Calculated properties

PbSi<sub>3</sub>C<sub>2</sub>Ge<sub>2</sub> in Cmm2, ε_[001] = -2%, uniaxial by PBE => density of states N(E) averaged over approximately E<sub>F</sub> ± 0.2 eV 0.316 states/eV per atom, strain energy 1.939 meV atom⁻¹, axial stress under uniaxial loading (tensile positive) -1.733 GPa
TeSe<sub>3</sub> in P4/mmm, ε_[001] = -0.8%, uniaxial by PBEsol (remark: doubtful) => density of states N(E) averaged over approximately E<sub>F</sub> ± 0.2 eV 0.496 states/eV per atom
nickel in I4/mmm, under 2 GPa pressure by r²SCAN => density of states N(E) averaged over approximately E<sub>F</sub> ± 0.2 eV 1.028 states/eV per atom, Fermi-surface average of v<sub>F</sub> 4.154 10⁵ m/s, spin polarisation in the vicinity of the Fermi level -71.95 %, largest local magnetic moment (spin contribution) 0.646 μB; vs observed: Ni (Fm-3m) at ambient pressure: ordered moment 0.6 μB (for Ni, reduced to saturation at 0 K)
NiFe in P-6m2 by optB88-vdW => density of states N(E) averaged over approximately E<sub>F</sub> ± 0.2 eV 0.951 states/eV per atom, Fermi-surface average of v<sub>F</sub> 3.103 10⁵ m/s, spin polarisation in the vicinity of the Fermi level -52.14 %, largest local magnetic moment (spin contribution) 2.430 μB; vs observed: Fe0.5Ni0.5 (alloy, Fm-3m): ordered moment 2.6 μB (for Fe, neutron diffraction and magnetometry)
nickel monosilicide in F-43m, under 12 GPa pressure by PBEsol => density of states N(E) averaged over approximately E<sub>F</sub> ± 0.2 eV 0.436 states/eV per atom, Fermi-surface average of v<sub>F</sub> 9.051 10⁵ m/s
L12 YAl3 in Pm-3m by PBEsol => density of states N(E) averaged over approximately E<sub>F</sub> ± 0.2 eV 0.315 states/eV per atom, Fermi-surface average of v<sub>F</sub> 7.795 10⁵ m/s, arithmetic mean of the Voigt and Reuss shear moduli 65.58 GPa, E<sub>VRH</sub> 155.0 GPa, C<sub>11</sub> 165.0 GPa, C<sub>12</sub> 39.37 GPa
CoFeN<sub>2</sub> in P-4m2, (001) in-plane biaxial strain of +1.6% by PBE => density of states N(E) averaged over approximately E<sub>F</sub> ± 0.2 eV 0.654 states/eV per atom, Fermi-surface average of v<sub>F</sub> 3.302 10⁵ m/s, strain energy 4.314 meV atom⁻¹, average in-plane normal stress (+ tensile, − compressive) 4.155 GPa
AuNi<sub>4</sub>In<sub>3</sub> in P-6m2 by r²SCAN => density of states N(E) averaged over approximately E<sub>F</sub> ± 0.2 eV 0.607 states/eV per atom, spin polarisation in the vicinity of the Fermi level -36.04 %, largest local magnetic moment (spin contribution) 0.871 μB
Hf<sub>2</sub>ZrRuN<sub>4</sub> in Pmmm by revTPSS => density of states N(E) averaged over approximately E<sub>F</sub> ± 0.2 eV 0.338 states/eV per atom
Mo<sub>2</sub>CuAl<sub>5</sub> in P4/mmm by PBE => density of states N(E) averaged over approximately E<sub>F</sub> ± 0.2 eV 0.132 states/eV per atom
niobium(IV) oxide in I4<sub>1</sub>/amd by rSCAN => density of states N(E) averaged over approximately E<sub>F</sub> ± 0.2 eV 0.232 states/eV per atom
tantalum monoboride in Fm-3m by rev-vdW-DF2 => density of states N(E) averaged over approximately E<sub>F</sub> ± 0.2 eV 0.185 states/eV per atom, Fermi-surface average of v<sub>F</sub> 6.208 10⁵ m/s
rocksalt tantalum(IV) carbide in Fm-3m by r²SCAN+rVV10 => density of states N(E) averaged over approximately E<sub>F</sub> ± 0.2 eV 0.301 states/eV per atom, Fermi-surface average of v<sub>F</sub> 10.03 10⁵ m/s, intraband plasma frequency ω<sub>p</sub> (isotropic average) 8.443 eV, mean ρ<sub>0</sub> × λ over crystal directions 7.009 10⁻¹⁶ Ω m²; vs observed: plasma energy 7.9 eV (fit to optical phase data)
In<sub>2</sub>GaAs<sub>2</sub>Sb in P-3m1, (0001) in-plane biaxial strain of -1.6% by optB88-vdW => density of states N(E) averaged over approximately E<sub>F</sub> ± 0.2 eV 0.480 states/eV per atom
AgCuN in P6<sub>3</sub>/mmc by r²SCAN => density of states N(E) averaged over approximately E<sub>F</sub> ± 0.2 eV 0.600 states/eV per atom
ordered Hf<sub>1.5</sub>Zr<sub>0.5</sub>N in Amm2, ε_[001] = +2.4%, uniaxial by PBEsol => density of states N(E) averaged over approximately E<sub>F</sub> ± 0.2 eV 0.440 states/eV per atom, strain energy 8.332 meV atom⁻¹, axial stress under uniaxial loading (tensile positive) 7.274 GPa
Ru2RhAl3 in P-3m1 by MS2 => density of states N(E) averaged over approximately E<sub>F</sub> ± 0.2 eV 0.447 states/eV per atom
ordered Hf<sub>0.5</sub>Zr<sub>0.5</sub>C in R-3m by r²SCAN => density of states N(E) averaged over approximately E<sub>F</sub> ± 0.2 eV 0.131 states/eV per atom
Ta4NbN5 in Amm2, -3% biaxial strain in the (001) plane by LDA => density of states N(E) averaged over approximately E<sub>F</sub> ± 0.2 eV 0.070 states/eV per atom
B1 gadolinium(III) nitride, (001) in-plane biaxial strain of -3% by PBEsol => density of states N(E) averaged over approximately E<sub>F</sub> ± 0.2 eV 0.080 states/eV per atom, spin polarisation in the vicinity of the Fermi level 53.20 %, largest local magnetic moment (spin contribution) 6.806 μB, strain energy 34.30 meV atom⁻¹, average in-plane normal stress (+ tensile, − compressive) -13.00 GPa; vs observed: GdN (Fm-3m): ordered moment 7 μB (film, 79.4 nm, for Gd, SQUID saturation magnetisation)
Cd<sub>2</sub>CuGeO<sub>4</sub> in Cm, at the lattice parameters of Mg<sub>2</sub>CuGeO<sub>4</sub> by r²SCAN (remark: doubtful: a control may not isolate what it is meant to, or may not be quite as described) => density of states N(E) averaged over approximately E<sub>F</sub> ± 0.2 eV 0.082 states/eV per atom
MnFe<sub>3</sub> in P4/mmm by r²SCAN => density of states N(E) averaged over approximately E<sub>F</sub> ± 0.2 eV 0.602 states/eV per atom, Fermi-surface average of v<sub>F</sub> 3.255 10⁵ m/s, spin polarisation in the vicinity of the Fermi level 26.36 %, largest local magnetic moment (spin contribution) 2.545 μB
InNiAu<sub>2</sub>Sn<sub>2</sub> in Immm by PBE => density of states N(E) averaged over approximately E<sub>F</sub> ± 0.2 eV 0.484 states/eV per atom
CaCu<sub>5</sub> in P6/mmm, (11-20) in-plane biaxial strain of -0.5% by PBE => density of states N(E) averaged over approximately E<sub>F</sub> ± 0.2 eV 0.428 states/eV per atom